Calculated properties

At the PET-MAD-S 1.6 (machine-learned potential) level, In$_4$GaAlSb$_6$ (P3m1) shows a G$_{VRH}$ of 22.51 GPa, an E$_{VRH}$ of 57.88 GPa, an elastic stiffness constant C$_{11}$ of 78.23 GPa, an elastic stiffness constant C$_{12}$ of 31.78 GPa, an elastic stiffness constant C$_{13}$ of 23.15 GPa and an elastic stiffness constant C$_{33}$ of 92.03 GPa.

According to MACE-MPA-0 (machine-learned potential), ordered MgSn$_{0.5}$Si$_{0.5}$N$_2$ (Ama2) has a G$_{VRH}$ of 71.61 GPa, an E$_{VRH}$ of 184.1 GPa, a highest phonon frequency at q = 0 for the cell used in the calculation of 799.0 cm-1, an energy relative to the I-4 ordering of 45.68 meV per atom, a Poisson's ratio (Voigt–Reuss–Hill average) of 0.285 and a longitudinal sound velocity v$_l$ (polycrystalline) of 7.610 km s⁻¹.

At the PET-OMat-S (machine-learned potential) level, SrPdZnGe2 (I-4m2) shows a G$_{VRH}$ of 29.05 GPa, an E$_{VRH}$ of 75.85 GPa, an elastic stiffness constant C$_{11}$ of 107.4 GPa, an elastic stiffness constant C$_{12}$ of 25.91 GPa, an elastic stiffness constant C$_{13}$ of 54.78 GPa and an elastic stiffness constant C$_{33}$ of 105.9 GPa.

According to PBE+D3(BJ), InBNAs (P-6m2) has a G$_{VRH}$ of 24.75 GPa, an E$_{VRH}$ of 65.73 GPa, an elastic stiffness constant C$_{11}$ of 299.5 GPa, an elastic stiffness constant C$_{12}$ of 152.9 GPa and an elastic stiffness constant C$_{13}$ of 5.46 GPa.

According to SevenNet-0 (machine-learned potential), Pb$_2$SnSe$_3$ (P-3m1) has a G$_{VRH}$ of 18.41 GPa, an E$_{VRH}$ of 48.22 GPa, an elastic stiffness constant C$_{11}$ of 66.71 GPa, an elastic stiffness constant C$_{12}$ of 25.26 GPa, an elastic stiffness constant C$_{13}$ of 35.67 GPa and an elastic stiffness constant C$_{33}$ of 53.56 GPa.

At the SevenNet-0 (machine-learned potential) level, Zr$_3$NbO$_8$ (Pmm2) shows a G$_{VRH}$ of 46.04 GPa and an E$_{VRH}$ of 124.6 GPa.

According to PET-OMat-S (machine-learned potential), NaGaS$_2$ (I4/mcm) has a G$_{VRH}$ of 13.54 GPa, an E$_{VRH}$ of 35.51 GPa, an elastic stiffness constant C$_{11}$ of 39.66 GPa, an elastic stiffness constant C$_{12}$ of 33.20 GPa, an elastic stiffness constant C$_{13}$ of 6.03 GPa and an elastic stiffness constant C$_{33}$ of 122.3 GPa.

According to MACE-MPA-0 (machine-learned potential), In$_3$PAsSb (Cm) has a G$_{VRH}$ of 20.03 GPa, an E$_{VRH}$ of 53.05 GPa, a Poisson's ratio (Voigt–Reuss–Hill average) of 0.325, a calculated Vickers hardness (empirical relation) of 3.024 GPa, a longitudinal sound velocity v$_l$ (polycrystalline) of 3.856 km s⁻¹ and a S-wave velocity of the polycrystalline material of 1.965 km s⁻¹.

According to PET-MAD-S 1.6+D3(BJ) (machine-learned potential), In5AlP6 (Pm) has a G$_{VRH}$ of 32.27 GPa and an E$_{VRH}$ of 83.74 GPa.

At the PET-OMat-S (machine-learned potential) level, RuCoNi (I4mm) shows a G$_{VRH}$ of 111.5 GPa, an E$_{VRH}$ of 279.2 GPa, an elastic stiffness constant C$_{11}$ of 356.4 GPa, an elastic stiffness constant C$_{12}$ of 74.45 GPa, an elastic stiffness constant C$_{13}$ of 144.8 GPa and an elastic stiffness constant C$_{33}$ of 249.7 GPa.

At the DFT-LDA level, In$_2$GaSb$_3$ (Imm2) (remark: doubtful) shows a G$_{VRH}$ of 23.45 GPa, an E$_{VRH}$ of 60.70 GPa, a Poisson's ratio (Voigt–Reuss–Hill average) of 0.294, a calculated Vickers hardness (empirical relation) of 3.541 GPa, a longitudinal sound velocity v$_l$ (polycrystalline) of 3.720 km s⁻¹ and a S-wave velocity of the polycrystalline material of 2.008 km s⁻¹.

At the MACE-MPA-0+D3(BJ) (machine-learned potential) level, InScO$_3$ (R-3c) shows a G$_{VRH}$ of 47.84 GPa, an E$_{VRH}$ of 129.1 GPa, an elastic stiffness constant C$_{11}$ of 251.4 GPa, an elastic stiffness constant C$_{12}$ of 190.4 GPa, an elastic stiffness constant C$_{13}$ of 82.52 GPa and an elastic stiffness constant C$_{33}$ of 159.6 GPa.

According to PET-OMat-S (machine-learned potential), PdNi3Ge2Si2 (Pm) has a G$_{VRH}$ of 51.50 GPa and an E$_{VRH}$ of 137.6 GPa.

According to DFT (PBEsol), GaSb (Immm) (remark: doubtful: differences from other cells or methods may come from unequal k-meshes, smearings or other settings) has a G$_{VRH}$ of 32.83 GPa and an E$_{VRH}$ of 83.91 GPa. As measured, GaSb (phase not stated) has a shear modulus of 34.2 GPa (isotropic average). As measured, GaSb (sphalerite, F-43m) has a Young's modulus of 76 GPa.

According to MACE-MPA-0+D3(BJ) (machine-learned potential), Bi$_3$SbSe$_6$ (R-3m) has a G$_{VRH}$ of 15.98 GPa, an E$_{VRH}$ of 41.85 GPa, an elastic stiffness constant C$_{11}$ of 71.61 GPa, an elastic stiffness constant C$_{12}$ of 28.34 GPa, an elastic stiffness constant C$_{13}$ of 26.33 GPa and an elastic stiffness constant C$_{33}$ of 39.94 GPa.

According to Stillinger-Weber (force field), Zn$_3$SeTe$_2$ (P3m1) has a G$_{VRH}$ of 26.60 GPa, an E$_{VRH}$ of 70.43 GPa, an elastic stiffness constant C$_{11}$ of 113.1 GPa, an elastic stiffness constant C$_{12}$ of 54.75 GPa, an elastic stiffness constant C$_{13}$ of 42.90 GPa and an elastic stiffness constant C$_{33}$ of 96.90 GPa.

At the DFT (PBE) level, Ga2PAs (P-4m2) (on the lattice of In2PAs) (remark: doubtful) shows a G$_{VRH}$ of 28.66 GPa, an E$_{VRH}$ of 55.81 GPa, an elastic stiffness constant C$_{11}$ of 57.66 GPa, an elastic stiffness constant C$_{12}$ of -4.69 GPa, an elastic stiffness constant C$_{13}$ of -0.04 GPa and an elastic stiffness constant C$_{33}$ of 53.22 GPa.

At the MS2 level, trigonal Se (P3$_1$21) shows a G$_{VRH}$ of 6.56 GPa, an E$_{VRH}$ of 16.39 GPa, an elastic stiffness constant C$_{11}$ of 9.42 GPa, an elastic stiffness constant C$_{12}$ of 3.20 GPa and an elastic stiffness constant C$_{13}$ of 10.69 GPa. As measured, Se (P3121) has a shear modulus of 9 GPa, a Young's modulus of 24 GPa, a C11 of 19.8 GPa (single crystal), a C12 of 6.6 GPa (at room temperature, on a single crystal) and a C13 of 25.2 GPa (trigonal, single crystal, 298 K).

According to MACE-MPA-0 (machine-learned potential), Sr$_2$ZrNbO$_6$ (P4/mmm) has a G$_{VRH}$ of 77.58 GPa, an E$_{VRH}$ of 200.2 GPa, a Poisson's ratio (Voigt–Reuss–Hill average) of 0.290, a longitudinal sound velocity v$_l$ (polycrystalline) of 7.016 km s⁻¹, a S-wave velocity of the polycrystalline material of 3.816 km s⁻¹ and a θ$_D$ from the mean sound velocity of 523.5 K.

According to rev-vdW-DF2, 2H-WS$_2$ has a G$_{VRH}$ of 43.65 GPa, an E$_{VRH}$ of 105.3 GPa, an elastic stiffness constant C$_{11}$ of 244.0 GPa, an elastic stiffness constant C$_{12}$ of 53.74 GPa and an elastic stiffness constant C$_{13}$ of 10.79 GPa. Experiment gives WS2 (P63/mmc) a Young's modulus of 302.4 GPa (monolayer).

At the MACE-MPA-0 (machine-learned potential) level, Pb$_3$ZnS$_2$Se$_2$ (Cm) shows a G$_{VRH}$ of 5.02 GPa, an E$_{VRH}$ of 13.79 GPa, a Poisson's ratio (Voigt–Reuss–Hill average) of 0.372, a longitudinal sound velocity v$_l$ (polycrystalline) of 2.075 km s⁻¹, a S-wave velocity of the polycrystalline material of 0.937 km s⁻¹ and a θ$_D$ from the mean sound velocity of 98.10 K.

According to MACE-MPA-0 (machine-learned potential), cubic perovskite NaSbO$_3$ has a G$_{VRH}$ of 99.61 GPa, an E$_{VRH}$ of 244.3 GPa, an energy relative to the Pnma phase of 70.95 meV per atom, a Poisson's ratio (Voigt–Reuss–Hill average) of 0.226, a longitudinal sound velocity v$_l$ (polycrystalline) of 7.405 km s⁻¹ and a S-wave velocity of the polycrystalline material of 4.405 km s⁻¹.

According to SevenNet-0 (machine-learned potential), CdNaO$_2$ (P4/mmm) has a G$_{VRH}$ of 36.34 GPa, an E$_{VRH}$ of 93.51 GPa, an elastic stiffness constant C$_{11}$ of 127.4 GPa, an elastic stiffness constant C$_{12}$ of 65.78 GPa, an elastic stiffness constant C$_{13}$ of 34.02 GPa and an elastic stiffness constant C$_{33}$ of 136.6 GPa.

At the SevenNet-l3i5 (machine-learned potential) level, In$_6$AlN$_7$ (C2/m) shows a G$_{VRH}$ of 69.68 GPa, an E$_{VRH}$ of 179.8 GPa, a Poisson's ratio (Voigt–Reuss–Hill average) of 0.290, a longitudinal sound velocity v$_l$ (polycrystalline) of 5.521 km s⁻¹, a S-wave velocity of the polycrystalline material of 3.003 km s⁻¹ and a θ$_D$ from the mean sound velocity of 429.8 K.